compound, symmetry, system, expt., method, result
orthorhombic chromium monoboride, -, -1.6% biaxial strain in the (001) plane, -, GGA-PBEsol, longest Cr–neighbour distance in the first coordination sphere 2.209 Å; εzz (z normal to the (001) plane) 0.938 %
cubic lanthanum titanium trioxide, -, -, volume = 12.05 Å³/atom (diffraction), r²SCAN, atomic volume 12.2 Å3/atom
AlInPAs, R3m, +1% biaxial strain in the (0001) plane, -, GGA-PBEsol, atomic volume 24.4 Å3/atom
rock salt silver chloride, -, -3% biaxial strain in the (111) plane, "unstrained AgCl (Fm-3m): band gap = 3.25 eV (4.2 K, optical absorption)", GGA-PBEsol, calculated VBM–CBM gap 0.63 eV